First-principles data

Ru₂Ge₃ (P4̄c2) was studied in HSE06, where its volume per atom equals 15.0 Å³/atom. Measurements on it find a volume of 14.76 Å³/atom (diffraction). La₃CuGeSe₇ (P6₃) was studied in BLYP, where its volume per atom equals 28.1 Å³/atom. Measurements on it find a volume of 25.46 Å³/atom (diffraction).